Simulation summary

[AM05] MgHgTe2 [Pmn21] (remark: without LO-TO splitting): highest-frequency Γ mode without LO–TO splitting = 230 cm^-1
[SevenNet-0 (machine-learned potential)] intermetallic Na₂CuBi [Cmcm] (remark: without LO-TO splitting): highest-frequency Γ mode without LO–TO splitting = 221 cm^-1
[GGA-PBEsol] intermetallic La₂NiAg [P4/mmm] (remark: without LO-TO splitting): highest-frequency Γ mode without LO–TO splitting = 115 cm^-1
[HISS] intermetallic Rh₂ZnAl [Fm-3m], +2% [001] uniaxial strain (remark: without LO-TO splitting): highest-frequency Γ mode without LO–TO splitting = 304 cm^-1
[rVV10] AsOF [P-1], at 2 gigapascals (remark: without LO-TO splitting): highest-frequency Γ mode without LO–TO splitting = 639 cm^-1
[r²SCAN+D3(BJ)] 1T-HfS₂ [P-3m1] (remark: without LO-TO splitting): highest-frequency Γ mode without LO–TO splitting = 339 cm^-1 [experiment: highest zone-centre phonon 337.4 cm⁻¹ (1T, single crystal, 300 K, Raman scattering)]
[PET-OMat-S (machine-learned potential)] Zr2NbIr2 [Immm] (remark: without LO-TO splitting): highest-frequency Γ mode without LO–TO splitting = 227 cm^-1
[vdW-DF3-opt2] NiCu₂Si (nickel copper silicide) [I4/mmm] (remark: without LO-TO splitting): highest-frequency Γ mode without LO–TO splitting = 280 cm^-1
[AM05] TaAs (tantalum arsenide) [I4₁md], +1.5% [001] uniaxial strain, lateral dimensions fixed (remark: without LO-TO splitting): highest-frequency Γ mode without LO–TO splitting = 254 cm^-1 [experiment: unstrained TaAs (non-centrosymmetric body-centred tetragonal, I41md): highest zone-centre phonon 260.9 cm⁻¹ (single crystal, 300 K, polarized Raman scattering)]
[PET-MAD-S 1.6 (machine-learned potential)] intermetallic NiSn [P6₃/mmc] (remark: without LO-TO splitting): highest-frequency Γ mode without LO–TO splitting = 257 cm^-1
[GGA-PBEsol] Sn₅S₂Te₃ [Cm], (001)-plane biaxial strain: -2% (remark: doubtful: differences from other cells or methods may come from unequal k-meshes, smearings or other settings; without LO-TO splitting): highest-frequency Γ mode without LO–TO splitting = 208 cm^-1
[PET-OMAD-S (machine-learned potential)] intermetallic Mg₂PtAg [Fm-3m] (remark: without LO-TO splitting): highest-frequency Γ mode without LO–TO splitting = 282 cm^-1